First-principles data

Cu<sub>2</sub>MgO<sub>2</sub> in P-3m1
functional: DFT (PBE)
saturation magnetization: 0.03 T
magnitude of the spin polarization at the Fermi level: 49 %
energy advantage of parallel spin alignment over the best alternative arrangement: 0.0 meV per magnetic atom

FeMo2O7 in C2/c
functional: r²SCAN+U
mass density: 3.12 g/cc
decomposition energy ΔE<sub>d</sub> (compound minus competing phases): 31 meV/atom

Tl3VO4 in P63mc
functional: hybrid DFT (HSE06)
computed smallest direct band-gap energy E<sub>g</sub>,dir: 3.28 eV

CdMnO<sub>2</sub> in I-42d, start: HSE06
functional: spin-polarised G0W0@HSE06 (with PBE+U's spin-orbit coupling added)
HSE06+G0W0 band gap with spin-orbit coupling: 1.58 eV
conduction-band-edge exchange splitting ΔE<sub>ex</sub> (G₀W₀/HSE06 + SOC): 0.00 eV
offset of the lowest unoccupied d level above the conduction band edge from HSE06-based G₀W₀ including spin-orbit coupling: 5.52 eV

magnesite (MgCO3) in R-3c, start: r²SCAN
functional: GW (G0W0@r²SCAN)
computed band gap E<sub>g</sub>: 9.14 eV

H<sub>2</sub>SeO<sub>4</sub> in P2<sub>1</sub>2<sub>1</sub>2<sub>1</sub>
functional: r²SCAN+D4
volume: 11.0 Å3/atom
experiment: volume 11.54 Å³/atom (diffraction)

cesium tetrabromopalladate(II) in P4/mmm
functional: r²SCAN+rVV10
volume: 40.7 Å3/atom

As<sub>2</sub>SeS<sub>2</sub> in Cm
functional: r²SCAN+rVV10
mass density: 3.63 g/cc
decomposition energy ΔE<sub>d</sub> (compound minus competing phases): 49 meV/atom
cohesive energy: 3.12 eV atom⁻¹